triclinic CaGe2O5, substitutional bromine on the oxygen site (site 1 of 5), site fraction 1/20; HSE06 hybrid DFT (remark: doubtful: a missing or small moment may come from starting with too little spin, or none); theoretical widest gap near the Fermi level 3.365 eV; theoretical gap between filled and empty levels 0.000 eV
orthorhombic BaPbHf2O6 in Amm2, substitutional antimony on the lead site, site fraction 1/4; HSE06 hybrid DFT; theoretical widest gap near the Fermi level 2.981 eV; theoretical gap between filled and empty levels 1.651 eV; net spin moment of the cell 1 μB; largest spin moment on one atom 0.169 μB
fergusonite LaNbO4; r2SCAN meta-GGA; theoretical widest gap near the Fermi level 4.261 eV; theoretical gap between filled and empty levels 4.261 eV [expt.: band gap = 4.35 eV (monoclinic fergusonite, powder, UV-vis diffuse reflectance)]
Sr8AuAs5 in I-4, neutral Sr vacancy (site 1 of 2), 28-atom cell; HSE06 hybrid DFT; theoretical widest gap near the Fermi level 0.766 eV; theoretical gap between filled and empty levels 0.221 eV; net spin moment of the cell 2 μB; largest spin moment on one atom 0.484 μB
scheelite-type ScVO4 in I41/a, La substituting for V, 1 in 8; r2SCAN meta-GGA; theoretical widest gap near the Fermi level 2.119 eV; theoretical gap between filled and empty levels 0.000 eV [expt.: undoped ScVO4 (I41/amd): optical gap = 3.49 eV (77 K, lowest band of the luminescence excitation spectrum)]
monoclinic In4Ga3AlSb8 in Pm; HSE06 hybrid DFT; theoretical widest gap near the Fermi level 0.447 eV; theoretical gap between filled and empty levels 0.447 eV
monoclinic Ge7S2Te5 in Cm, substitutional arsenic on the tellurium site (site 3 of 5), site fraction 1/15; HSE06 hybrid DFT; theoretical widest gap near the Fermi level 0.597 eV; theoretical gap between filled and empty levels 0.000 eV
pyrite PtP2, neutral platinum-site vacancy, cell size N_atoms = 24; r2SCAN meta-GGA; theoretical widest gap near the Fermi level 0.488 eV; theoretical gap between filled and empty levels 0.000 eV
hexagonal MoSTe in P-6m2, neutral sulfur-site vacancy, cell size N_atoms = 54; HSE06 hybrid DFT; theoretical widest gap near the Fermi level 0.601 eV; theoretical gap between filled and empty levels 0.000 eV; net spin moment of the cell 4 μB; largest spin moment on one atom 1.047 μB
cubic Ba2UNiO6 in Fm-3m, neutral uranium-site vacancy, cell size N_atoms = 40; BLYP+U (remark: doubtful: the moment doesn't fit the electron count, so bands are partly filled on this k-mesh); theoretical widest gap near the Fermi level 1.420 eV; theoretical gap between filled and empty levels 0.000 eV
GaN, substitutional cobalt on the gallium site, site fraction 1/18; HSE06 hybrid DFT (remark: doubtful); theoretical widest gap near the Fermi level 1.388 eV [expt.: undoped GaN (P63mc): band gap = 3.39 eV (300 K)]
monoclinic Rb2CaBr4 in C2/m, substitutional tellurium on the bromine site (next to 2 Ca), site fraction 1/20; GGA-PBEsol; theoretical widest gap near the Fermi level 2.632 eV; theoretical gap between filled and empty levels 0.639 eV
orthorhombic MoI3 in Pmmn, neutral iodine-site vacancy (site 3 of 4), cell size N_atoms = 32; DD-r2SCANH; theoretical widest gap near the Fermi level 1.597 eV; theoretical gap between filled and empty levels 1.597 eV; net spin moment of the cell 1 μB; largest spin moment on one atom 2.688 μB
Al2AsSb in Pmc21, neutral As vacancy, 64-atom cell; HSE06 hybrid DFT; theoretical widest gap near the Fermi level 0.629 eV; theoretical gap between filled and empty levels 0.000 eV
AgInSeO5 in C2/c; r2SCAN meta-GGA; theoretical widest gap near the Fermi level 0.967 eV; theoretical gap between filled and empty levels 0.967 eV
Ba2CaF6 in Immm, Cs substituting for Ba, 1 in 8; r2SCAN meta-GGA; theoretical widest gap near the Fermi level 7.211 eV; theoretical gap between filled and empty levels 0.000 eV
tetragonal BaZrO3 in I4/mcm, substitutional strontium on the barium site, site fraction 1/8; HSE06 hybrid DFT; theoretical widest gap near the Fermi level 4.816 eV; theoretical gap between filled and empty levels 4.816 eV [expt.: undoped BaZrO3 (cubic perovskite, Pm-3m): band gap = 5.3 eV]
UO2F2, substitutional sulfur on the fluorine site in a sheet, site fraction 1/14; BEEF-vdW; theoretical widest gap near the Fermi level 1.235 eV; theoretical gap between filled and empty levels 0.767 eV
gamma-Ni2SiO4, substitutional hafnium on the nickel site, site fraction 1/8; r2SCAN meta-GGA; theoretical widest gap near the Fermi level 0.406 eV; theoretical gap between filled and empty levels 0.000 eV
rhombohedral HgZn3S3Se in R3m; r2SCAN+SOC; theoretical widest gap near the Fermi level 0.960 eV; theoretical gap between filled and empty levels 0.960 eV
orthorhombic ordered CdS0.875Se0.125 in Pmm2, neutral cadmium-site vacancy (site 1 of 6), cell size N_atoms = 32; optB88-vdW; theoretical widest gap near the Fermi level 0.994 eV; theoretical gap between filled and empty levels 0.000 eV
monoclinic K2PbZrSe4 in P2/m, substitutional phosphorus on the selenium site (6-fold site), site fraction 1/16; GGA-PBEsol; theoretical widest gap near the Fermi level 0.396 eV; theoretical gap between filled and empty levels 0.000 eV
monoclinic Cu2SiS3 in Cc; TPSSh; theoretical widest gap near the Fermi level 2.183 eV; theoretical gap between filled and empty levels 2.183 eV [expt.: band gap = 2.56 eV (powder)]
PbCdSn2Se4 in P-1; HSE06 hybrid DFT; theoretical widest gap near the Fermi level 0.781 eV; theoretical gap between filled and empty levels 0.781 eV
CdZn5O6 in C222, F substituting for O (next to 1 Cd and 3 Zn), 1 in 12; GGA-PBEsol; theoretical widest gap near the Fermi level 0.220 eV; theoretical gap between filled and empty levels 0.000 eV
orthorhombic Mg2NiO4 in Imma; RS-DDH; theoretical widest gap near the Fermi level 2.254 eV; theoretical gap between filled and empty levels 2.254 eV
KAt in Fm-3m, neutral At vacancy, 32-atom cell; HSE06 hybrid DFT; theoretical widest gap near the Fermi level 3.107 eV; theoretical gap between filled and empty levels 0.183 eV; net spin moment of the cell 1 μB; largest spin moment on one atom 0.005 μB
triclinic RhSnS in P-1; HSE12s; theoretical widest gap near the Fermi level 0.415 eV; theoretical gap between filled and empty levels 0.415 eV
monoclinic Mg4SnSiO8 in C2/m, neutral tin on the magnesium site (4-fold site), cell size N_atoms = 28; HSE06 hybrid DFT; theoretical widest gap near the Fermi level 2.758 eV; theoretical gap between filled and empty levels 2.758 eV
monoclinic Y2Sc3AlN6 in C2, substitutional cadmium on the scandium site (site 2 of 3), site fraction 1/9; HSE06 hybrid DFT; theoretical widest gap near the Fermi level 1.770 eV; theoretical gap between filled and empty levels 0.000 eV
rhombohedral Ga7P6As in R3m; r2SCAN meta-GGA; theoretical widest gap near the Fermi level 1.626 eV; theoretical gap between filled and empty levels 1.626 eV
HfZrS2Te2, neutral Hf-on-Te antisite (next to 1 Hf and 2 Zr) in a sheet, 36-atom cell; r2SCAN+rVV10; theoretical widest gap near the Fermi level 0.273 eV; theoretical gap between filled and empty levels 0.085 eV